DFT results

When Hf1 S2 Se2 Ta1 (C2/m, No. 12) ((100)-plane biaxial strain: -1.5%) is calculated with rev-vdW-DF2, the density of states N(E) averaged over approximately E_F ± 0.2 eV is 0.343 states/eV per atom, the elastic strain energy is 5.463 meV atom⁻¹ and the mean in-plane stress (negative in compression) is -2.640 GPa. We ran r²SCAN-L on UCu5 (F-43m) and found that its density of states N(E) averaged over approximately E_F ± 0.2 eV is 1.677 states/eV per atom. When Co3 Pd5 (P4/mmm, No. 123) ((001)-plane biaxial strain: +1.5%) is calculated with TM, the density of states N(E) averaged over approximately E_F ± 0.2 eV is 0.912 states/eV per atom, the spin polarization ratio near the Fermi energy is -68.62 % and the maximum site-projected spin moment is 2.051 μ_B. We ran r²SCAN+SOC on Ba2 Ir1 O6 (Fm-3m, No. 225) ((110)-plane biaxial strain: +4.5%) and found that its density of states N(E) averaged over approximately E_F ± 0.2 eV is 0.650 states/eV per atom, its elastic strain energy is 17.97 meV atom⁻¹ and its mean in-plane stress (negative in compression) is 3.969 GPa. We ran r²SCAN+D3(BJ) on 1T-niobium disulfide (under 2 GPa) and found that its density of states N(E) averaged over approximately E_F ± 0.2 eV is 0.580 states/eV per atom and its Fermi velocity averaged over the Fermi surface is 4.643 10⁵ m/s. We ran HSE06 on Ag1 Zn1 Zr1 (P-62m, No. 189) (shear strain of +2.4% between the [0001] and [1-100] directions) and found that its density of states N(E) averaged over approximately E_F ± 0.2 eV is 0.606 states/eV per atom, its elastic strain energy is 1.767 meV atom⁻¹ and its τ_shear is 1.257 GPa. When Mo8 Ni1 (I4/mmm, No. 139) is calculated with optB88-vdW, the density of states N(E) averaged over approximately E_F ± 0.2 eV is 1.099 states/eV per atom. When Co1 Si2 Zr2 (C2/m, No. 12) (+0.75% uniaxial strain parallel to [001]) is calculated with r²SCAN, the density of states N(E) averaged over approximately E_F ± 0.2 eV is 0.671 states/eV per atom, the elastic strain energy is 0.680 meV atom⁻¹ and the uniaxial stress (tension positive) is 1.871 GPa. When D03 Fe3Ge ((110)-plane biaxial strain: -1%) is calculated with r²SCAN, the density of states N(E) averaged over approximately E_F ± 0.2 eV is 0.664 states/eV per atom, the Fermi velocity averaged over the Fermi surface is 4.218 10⁵ m/s, the spin polarization ratio near the Fermi energy is -38.04 % and the maximum site-projected spin moment is 2.609 μ_B. When unstrained Fe3Ge (Pm-3m) is measured, the ordered moment is 2.2 μB (for Fe, by magnetisation measurements). We ran HSE06 on Cu3NiTe4 (P-43m) (on the lattice of Cu3ZnTe4) and found that its density of states N(E) averaged over approximately E_F ± 0.2 eV is 0.477 states/eV per atom. We ran r²SCAN on Pt3 Re1 Si4 Y2 (P-4m2, No. 115) ((001)-plane biaxial strain: +3%) and found that its density of states N(E) averaged over approximately E_F ± 0.2 eV is 0.352 states/eV per atom, its elastic strain energy is 23.92 meV atom⁻¹ and its mean in-plane stress (negative in compression) is 7.363 GPa. We ran HSE06 on Y2AuPd3 (P4mm) (+1.5% uniaxial strain along [100], other dimensions held) (remark: doubtful) and found that its density of states N(E) averaged over approximately E_F ± 0.2 eV is 0.313 states/eV per atom. We ran HSE06 on Ag1 In2 Ni1 Pd2 (P3m1, No. 156) ((11-20)-plane biaxial strain: +2%) and found that its density of states N(E) averaged over approximately E_F ± 0.2 eV is 0.336 states/eV per atom, its elastic strain energy is 6.014 meV atom⁻¹ and its mean in-plane stress (negative in compression) is 3.130 GPa. We ran PBEsol on Hf2 N3 Zr2 (R3m, No. 160) (-0.8% uniaxial strain parallel to [0001]) and found that its density of states N(E) averaged over approximately E_F ± 0.2 eV is 0.637 states/eV per atom, its elastic strain energy is 0.861 meV atom⁻¹ and its uniaxial stress (tension positive) is -2.553 GPa. We ran LDA on In1 La2 O2 (I4/mmm, No. 139) (+1.6% equibiaxial strain in (001), other strain components zero) (remark: doubtful: the average over energy may be far from the value at the Fermi level itself, and can even change the other way) and found that its density of states N(E) averaged over approximately E_F ± 0.2 eV is 0.898 states/eV per atom. We ran LDA on Cr1 N3 Nb1 Ti1 (I4mm, No. 107) (remark: not the ground state) and found that its density of states N(E) averaged over approximately E_F ± 0.2 eV is 0.486 states/eV per atom, its spin polarization ratio near the Fermi energy is -0.77 %, its maximum site-projected spin moment is 1.740 μ_B, its E_MAE (easy axis > 0) is 0.021 meV atom⁻¹, its K_u is 0.359 MJ/m³ and its element-resolved orbital moment for the most magnetic element is -0.032 μ_B. When WPt7 (I4/mmm) is calculated with PBEsol, the density of states N(E) averaged over approximately E_F ± 0.2 eV is 1.057 states/eV per atom. We ran r²SCAN+SOC on Au1 Bi1 Sn1 (I4mm, No. 107) (fixed AgSnBi cell) (remark: doubtful) and found that its density of states N(E) averaged over approximately E_F ± 0.2 eV is 0.464 states/eV per atom and its Fermi velocity averaged over the Fermi surface is 7.221 10⁵ m/s. When RhNi7 (Fm-3m) is calculated with PBEsol, the density of states N(E) averaged over approximately E_F ± 0.2 eV is 1.715 states/eV per atom, the spin polarization ratio near the Fermi energy is -61.86 % and the maximum site-projected spin moment is 0.759 μ_B. When Pt1 S3 Sn1 Te1 (P3m1, No. 156) (-0.8% uniaxial strain parallel to [11-20]) is calculated with r²SCAN+rVV10, the density of states N(E) averaged over approximately E_F ± 0.2 eV is 0.237 states/eV per atom, the elastic strain energy is 0.488 meV atom⁻¹ and the uniaxial stress (tension positive) is -0.686 GPa. We ran LDA on Co1 Mn1 Pd2 (I4/mmm, No. 139) and found that its density of states N(E) averaged over approximately E_F ± 0.2 eV is 1.182 states/eV per atom, its Fermi velocity averaged over the Fermi surface is 2.272 10⁵ m/s, its spin polarization ratio near the Fermi energy is -13.20 %, its maximum site-projected spin moment is 3.369 μ_B, its E_MAE (easy axis > 0) is 0.176 meV atom⁻¹ and its K_u is 2.198 MJ/m³. When Hg3 N4 W1 (I-42m, No. 121) is calculated with PBEsol, the density of states N(E) averaged over approximately E_F ± 0.2 eV is 0.141 states/eV per atom. We ran HSE06 on Zr2Nb2Ge3 (C2/m) and found that its density of states N(E) averaged over approximately E_F ± 0.2 eV is 0.336 states/eV per atom. When Al1 Fe4 Si3 (P4/mmm, No. 123) ((100)-plane biaxial strain: -2.4%) is calculated with MS-PBEl (remark: doubtful: the k-mesh, or the interpolation on it, may be too coarse), the density of states N(E) averaged over approximately E_F ± 0.2 eV is 0.247 states/eV per atom. We ran PBEsol+U+SOC on YCu2GeP (I4mm) and found that its density of states N(E) averaged over approximately E_F ± 0.2 eV is 0.447 states/eV per atom. We ran SCAN on TiGe2 (I4/mmm) and found that its density of states N(E) averaged over approximately E_F ± 0.2 eV is 0.880 states/eV per atom and its Fermi velocity averaged over the Fermi surface is 4.526 10⁵ m/s. We ran TM on rock-salt ZnS (Fm-3m) and found that its density of states N(E) averaged over approximately E_F ± 0.2 eV is 0.164 states/eV per atom, its Fermi velocity averaged over the Fermi surface is 2.980 10⁵ m/s and its total-energy difference E − E_P63mc is 203.1 meV atom⁻¹. When Al1 Cu3 Pt1 (Imm2, No. 44) (shear strain of +1.12% between the [001] and [100] directions) is calculated with HSE06, the density of states N(E) averaged over approximately E_F ± 0.2 eV is 0.254 states/eV per atom, the elastic strain energy is 0.218 meV atom⁻¹ and the τ_shear is 0.484 GPa. We ran rev-vdW-DF2 on tantalum arsenide (TaAs) (P63/mmc, No. 194) and found that its density of states N(E) averaged over approximately E_F ± 0.2 eV is 0.558 states/eV per atom and its Fermi velocity averaged over the Fermi surface is 4.700 10⁵ m/s. We ran BLYP on Cu2 Ni1 (Cmcm, No. 63) and found that its density of states N(E) averaged over approximately E_F ± 0.2 eV is 0.500 states/eV per atom. When WNi7 (P-6m2) is calculated with MS-B86bl, the density of states N(E) averaged over approximately E_F ± 0.2 eV is 0.972 states/eV per atom. When Co4 Fe3 Si1 (I4/mmm, No. 139) is calculated with r²SCAN, the density of states N(E) averaged over approximately E_F ± 0.2 eV is 0.285 states/eV per atom, the spin polarization ratio near the Fermi energy is 4.75 %, the polycrystalline shear modulus in the Voigt-Reuss-Hill approximation is 122.2 GPa, the aggregate Young's modulus Y (VRH) is 306.8 GPa, the C11 is 393.7 GPa and the C12 is 81.53 GPa.